Q: What does PET-OMAD-S (machine-learned potential) give for LiAuSn in No. 194?
A: The V/N is 18.8 A^3/atom.
As measured, it has a volume of 19.01 Å³/atom (diffraction).

Task: estimate the r2SCAN result for a neutral vacant C site (next to 3 Ta and 3 Zr) in ZrTa3C4 in No. 11 (periodic cell with 32 atoms).
Answer: electronic density of states near the Fermi level (within about 0.4 eV) 0.304 states/eV per atom